Calculated properties

Ga5P3Sb2 (R3m), on the lattice of In5P3Sb2 by r2SCAN+D3(BJ) -> theoretical band gap 0.0 eV
SiS2, sheet by HSEsol -> theoretical band gap 2.7 eV
Sn2BiTaO6 (Pmm2, #25) by HSE06@PBE -> theoretical band gap 2.6 eV
B2NP (P-6m2, #187), pressurized to 3 GPa by HSE06@PBE -> theoretical band gap 0.7 eV
cubic K2SnBr6 (Fm-3m, #225), under biaxial strain of +1.6% in the (001) plane by PBE0@PBE -> theoretical band gap 3.0 eV
SiGe3 (P-4m2), -2% biaxial strain in the (001) plane by GGA-PBE -> theoretical band gap 0.3 eV
CsCu2Cl3 (Cmcm, #63) by HSE03 -> theoretical band gap 3.5 eV [measured: CsCu2Cl3 (Cmcm): optical gap 4.33 eV (film, 90 K, optical absorption)]
InGa3Sb4 (P-4m2) by GGA-PBE -> theoretical band gap 0.0 eV [measured: Ga0.75In0.25Sb (alloy, F-43m): band gap 0.5 eV (polycrystal, 300 K, electrical and optical)]